[HSE06@PBE] Ga₂AlSb₃ (I4̄m2): calculated minimum direct band gap = 1.021 eV
[TPSS] RuVO₄ (Cmmm), +1% biaxial strain in the (001) plane, other dimensions held: N(E) within ~0.2 eV of E_F = 0.547 states/eV per atom
[RPBE] Pb₂HfTiO₆ (P4/mmm) (remark: doubtful): conduction-band effective mass = 0.83 mₑ
[DFT-PBE] In3GaN2As2 (R3m): ΔH_f = 0.11 eV atom⁻¹
[DFT (r2SCAN)] Sc₃InAlN₅ (Cm), on the lattice of Sc3GaAlN5: static relative permittivity = 32.2
[DFT-PBEsol] CaLu₂CrO₆ (R3̄), on the lattice of CaLa2CrO6: net magnetization = 0.20 Bohr magnetons per atom
[PBE+D3(BJ)] CdHgAsF (P-6m2): ΔH_f = -0.62 eV atom⁻¹
[revPBE] ScAlO₃ (R3c), -3.6% uniaxial strain along [0001], other dimensions held: calculated minimum direct band gap = 4.839 eV
[DFT-PBE] ScBi2FeO6 (R3): a-axis lattice constant = 5.712 Å, lattice constant c = 14.41 Å, density = 7.519 g/cc, average nearest-neighbour interatomic distance = 2.071 Å
[PET-MAD-S 1.6+D3(BJ) (machine-learned potential)] HfZrTi₂Se₈ (Pmm2): average volume per atom = 24.6 Å3/atom
[rev-vdW-DF2] ottemannite Sn₂S₃: a-axis lattice constant = 8.864 Å, unit cell dimension b = 3.813 Å, lattice constant c = 13.98 Å, density = 4.688 g/cc, average nearest-neighbour interatomic distance = 2.584 Å, shortest S–neighbor distance in the first coordination shell = 2.524 Å [lab value: a = 8.878, b = 3.751, c = 14.02 Å (diffraction, on the paper's own axes), density 4.806 g/cm³ (ottemannite, calculated from X-ray cell)]
[DFT-PBE] MnFePtNi5 (Imma): net magnetization = 1.24 Bohr magnetons per atom
[DFT-PBEsol] Ge₃Si₅ (Cm), -0.75% uniaxial strain along [100] (remark: without LO-TO splitting): maximum zone-center phonon frequency (no LO-TO splitting) = 488 cm^-1
[LAK] Mg₃ZnO₄ (Cmmm), -2.4% uniaxial strain along [010], other dimensions held: calculated band gap = 4.31 eV
[DFT (r2SCAN)] HfSn3O8 (Pmmm), at 3 GPa: hole effective mass (harmonic mean over directions) = 0.953 mₑ
[MACE-MPA-0 (machine-learned potential)] SnSiO4 (Pc), -2% biaxial strain in the (001) plane: average volume per atom = 15.8 Å3/atom